DFT results

compound  symmetry  functional  result  expt.
Sr₄MnAs₄  P4₂/nmc  Meep, on r²SCAN  wire-grid extinction ratio at 365 nm 16.8 dB; wire-grid transmittance at 365 nm 70 %  -
wurtzite InBi  -  HSE06+D3  formation energy 0.05 eV per atom  -
KYO₂  R3̄m  Boltzmann equation in the hybrid HSE06  share of the lattice thermal conductivity that is tunnelling between modes at 300 K by the Boltzmann equation in HSE06 2.00 %; ratio of the lattice thermal conductivity in HSE06 at 300 K in the best direction to that in the worst 2.44; lattice thermal conductivity in HSE06 at 300 K in the worst direction 4.42 W/(m K); mean width of the phonons, as a share of their frequency, in HSE06 at 300 K 1.8 %; mean lattice thermal conductivity at 300 K by the Boltzmann equation in HSE06 8.66 W/(m K)  -
c-BN  -  r2SCAN meta-GGA  volume 5.9 Å³ per atom  volume = 5.91 Å³/atom (diffraction)